| formula | symmetry | system | method | remark | result | observed |
|---|---|---|---|---|---|---|
| tetragonal Na2ScBiSb | #129 | P = 2 GPa | DFT (PBEsol) | - | relative volume variation -7.269 % | - |
| La2Ti2O7 | Cmc21 | -1.5% biaxial strain in the (010) plane, other dimensions held | DFT (PBEsol) | without LO-TO splitting | maximum zone-center phonon frequency (no LO-TO splitting) 811 cm⁻¹ | - |
| wurtzite InP | - | -0.8% [1-100] uniaxial strain | DFT (PBE) | - | strain energy Es 0.439 meV/atom; tension-positive uniaxial stress -0.660 GPa | - |
| trigonal TiPb2S6 | #164 | (0001)-plane biaxial strain: +0.75% | PBE+D3(BJ) | - | average volume per atom 22.1 Å^3/atom | - |
| 2H-WSe2 | - | - | DFT-LDA | - | average volume per atom 19.5 Å^3/atom | volume = 20.15 Å³/atom (diffraction) |
| orthorhombic TiTaW2 | #47 | - | PET-OMAD-S (machine-learned potential) | - | Hill shear modulus 47.73 GPa; VRH Young's modulus 133.0 GPa; VRH Poisson's ratio 0.393; longitudinal sound velocity vl (polycrystalline) 4.189 km s⁻¹; speed of sound (shear waves, polycrystal) 1.759 km s⁻¹; Debye characteristic temperature from elastic data 234.8 K | - |
| YAH (YAlO3) | - | P = 4 GPa | MACE-MPA-0 (machine-learned potential) | - | enthalpy with the R32 phase taken as zero -131.5 meV/atom | - |
| orthorhombic CaZn3O4 | #38 | (010)-plane biaxial strain: -2% | r2SCAN meta-GGA | - | computed Eg 1.71 eV | - |
| monoclinic Ru3NiSi4 | #6 | - | LDA (VWN) | - | computed Eg 0.00 eV | - |
| tetragonal Cs2RbI3 | #139 | -1.5% [001] uniaxial strain | DFT (PBEsol) | - | computed Eg 3.83 eV | - |
| monoclinic Hf2ZrTiSi4 | #6 | +4.5% biaxial strain in (001), no Poisson relaxation | PET-MAD-S 1.6 (machine-learned potential) | - | strain energy Es 63.27 meV/atom; average in-plane stress (tensile positive) 12.40 GPa | - |
| trigonal Al3NP2 | #156 | - | B3PW91 | - | computed Eg 1.31 eV | - |